* trigonal PdAg6Au2In3 (space group P3m1): PBEsol mean atomic volume 17.7 A^3/atom
* tetragonal Sr2Pd3ZnGe4 (space group P-4m2): SevenNet-l3i5 (machine-learned potential) ΔHf -0.63 eV/atom
* tetragonal BeCu2GeS4 (space group I-4): HSE06 calculated band gap 2.42 eV
* tetragonal Fe8Sn (space group I4/mmm): r2SCAN net magnetic moment μ 2.30 μ_B/atom
* Ni2O3 (space group Ia-3): PBEsol+DMFT largest long-lived d-shell local moment in the paramagnetic state 0.967 Bohr magnetons, maximum equal-time d-shell moment 1.480 Bohr magnetons, quasi-particle mass in units of the bare band mass 4.518
* Ag2Bi2ZrO4Se2 (space group I4/mmm), -0.75% biaxial strain in the (001) plane: r2SCAN directional harmonic mean hole mass ⟨1/mh*⟩⁻¹ 0.573 m_e, median optical transition energy 4.447 eV, energy relative to the unstrained structure 1.725 meV per atom, average in-plane stress (tensile positive) -2.070 GPa
* Li2MgGeTe4 (space group I-4): HSE12 calculated lowest direct bandgap 2.467 eV, directional harmonic mean hole mass ⟨1/mh*⟩⁻¹ 0.444 m_e
* cubic Nb3Se (space group Pm-3n): AM05 mean density of states in a window of roughly ±0.2 eV centred on EF 0.556 states/eV per atom
* anti-ReO3-type Na3N: HSE06 mean atomic volume 26.1 A^3/atom; vs measured: volume = 26.37 Å³/atom (293 K, diffraction)
* rhombohedral RuGaH6 (space group R-3): PBEsol+SOC net magnetic moment μ 0.12 μ_B/atom
* rhombohedral Sr2TeI2 (space group R-3m): r²SCAN+D3(BJ) compression modulus 16 GPa
* rhombohedral NaYAg2Cl6 (space group R3), at 6 GPa: r2SCAN CBM effective mass 0.46 m_e
* B5NPAs3 (space group Imm2): HSE06 calculated band gap 1.11 eV
* monoclinic TiSb3P (space group Pm), +2% uniaxial strain along [010]: HSE06 mean density of states in a window of roughly ±0.2 eV centred on EF 0.474 states/eV per atom, uniaxial normal stress (compression negative) 1.384 GPa
* monoclinic Bi6S2Te7 (space group C2/m), -4.5% biaxial strain in the (100) plane: GW (G₀W₀@r²SCAN) calculated lowest direct bandgap 1.002 eV
* rock-salt YN (space group Fm-3m), +1% uniaxial strain along [001]: PET-OMAD-S (machine-learned potential) mean atomic volume 14.4 A^3/atom; vs measured: unstrained YN (Fm-3m): volume = 14.65 Å³/atom (diffraction)